First-principles data

Mg3BeN2O (P4/mmm) | DFT-PBEsol | elastic constant C33 326.7 GPa | elastic constant C44 43.90 GPa | ν_H 0.267 | longitudinal wave velocity of the polycrystalline aggregate 8.880 km/s | polycrystalline transverse sound velocity 5.003 km/s | θ_D from the mean sound velocity 763.7 K
IrSiS (P21/c, #14) | PET-MAD-S 1.6 (machine-learned potential) | atomic volume 15.9 A^3/atom
Ir2ZnAl (I4/mmm, #139) | HISS | atomic volume 13.2 A^3/atom
Ti2V3Cr (R-3m, #166) | DFT-PBEsol | lowest zone-center optical phonon frequency (negative if imaginary) 151.2 cm⁻¹
Na2ZnSiS4 (I-4, #82) | DFT-PBEsol (remark: doubtful) | directionally averaged hole effective mass (harmonic mean) 0.709 mₑ
PbS2 (P42/mnm) | DFT-r2SCAN | lowest zone-center optical phonon frequency (negative if imaginary) -70.35 cm⁻¹
La2Au3Zn (Pmm2, #25) | MACE-MPA-0 (machine-learned potential) | lowest zone-center optical phonon frequency (negative if imaginary) 43.42 cm⁻¹
MgY2ZrN4 (I-42m, #121) | DFT-r2SCAN | atomic volume 16.3 A^3/atom
SrSn4SeS4 (Imm2, #44) | DFT-r2SCAN | average electron effective mass 0.17 mₑ
Na2Fe2OSe2 (I4/mmm, #139) | PBEsol+SOC | net magnetic moment μ 1.13 μB/atom
ordered Ge0.25Si0.75O2 (Cmmm, #65) | mBJ | calculated VBM–CBM gap 5.74 eV
AlAs (P42/mnm) | DFT-PBEsol | atomic volume 24.0 A^3/atom [experiment: AlAs (F-43m): volume = 22.67 Å³/atom (diffraction)]
PdSnSeS2 (C2/m, #12) | SCAN+rVV10 | directionally averaged hole effective mass (harmonic mean) 0.986 mₑ
SrAg2Al3 (P6/mmm) | DFT-PBEsol | atomic volume 19.8 A^3/atom
Al2TeSe (R3m) | rev-vdW-DF2 | atomic volume 28.3 A^3/atom
RbCrS2 (R3m, #160), (10-10) biaxial strain, ε = +1% | DFT-r2SCAN | maximum spin magnetic moment on a single atom 2.988 μB | ΔE vs. the undeformed cell 1.663 meV/atom | ⟨σ_∥⟩ (tension positive) 1.214 GPa
AgGa2Ge (P4/mmm, #123) | WC | average DOS within approximately ±0.2 eV of the Fermi level 0.352 states/eV per atom
Ba4Pd4Te3Se (Imm2, #44), (010) biaxial strain, ε = +2% | r2SCAN+SOC (remark: doubtful: the gap is so narrow that the bands may be crossed or inverted) | calculated VBM–CBM gap 0.11 eV
VSi2I6 (C2/m, #12) | r2SCAN+rVV10 | formation enthalpy -0.58 eV per atom
ordered Ga0.2Al0.8P (I-4m2, #119) | DFT-r2SCAN | directionally averaged hole effective mass (harmonic mean) 0.340 mₑ | modulus of rigidity (Hill average) 53.18 GPa | VRH Young's modulus 133.4 GPa | elastic constant C11 171.7 GPa | elastic constant C12 34.22 GPa
Li5PS (P4/mmm, #123) | PET-OMat-S (machine-learned potential) | modulus of rigidity (Hill average) 35.47 GPa | VRH Young's modulus 82.09 GPa | elastic constant C11 102.0 GPa | elastic constant C12 -3.25 GPa | elastic constant C13 26.38 GPa | elastic constant C33 57.95 GPa
PbZn3Se2Te2 (Cm, #8) | PBEsol+D3(BJ) | formation enthalpy -0.31 eV per atom
Te2P2Se (R-3m, #166) | MGGAC | directionally averaged hole effective mass (harmonic mean) 0.223 mₑ
HfW2C3 (P-3m1, #164) | DFT-PBEsol | ρ_0λ within the basal plane 8.614 10⁻¹⁶ Ω m² | out-of-plane (c-axis) ρλ product 9.237 10⁻¹⁶ Ω m² | ν_H 0.266 | longitudinal wave velocity of the polycrystalline aggregate 6.308 km/s | polycrystalline transverse sound velocity 3.563 km/s | θ_D from the mean sound velocity 533.9 K